Calculated properties

| compound | space group | case | functional | result | measured |
|---|---|---|---|---|---|
| C11H8BrN3O | P-1, No. 2 | at 1 GPa | HSE06+D3 | lattice parameter a 5.743 angstrom; cell length b 7.175 angstrom; unit-cell parameter c 13.18 angstrom; calculated density 1.907 g/cm^3; ⟨d_NN⟩ 1.177 angstrom; smallest first-neighbour distance of bromine 1.882 angstrom | C11H8BrN3O (P-1): a = 5.84, b = 7.332, c = 13.336 Å (single crystal, 120 K, single-crystal X-ray diffraction, on the paper's own axes) |
| UAg2Ge2 | I4/mmm, No. 139 | - | SevenNet-0 (machine-learned potential) | bulk modulus K 82 GPa | - |
| La3Ru2Sn3 | C2/m | - | PET-OMat-S (machine-learned potential) | atomic volume 26 Å3/atom | - |
| FeAgCu2 | I-4m2 | - | PBEsol | orbital magnetic moment μ_L of the most magnetic species 0.075 Bohr magnetons; shear modulus (VRH average) 47.39 GPa; E_VRH 128.8 GPa; elastic stiffness constant C11 181.9 GPa; elastic stiffness constant C12 138.1 GPa; elastic stiffness constant C13 137.9 GPa | - |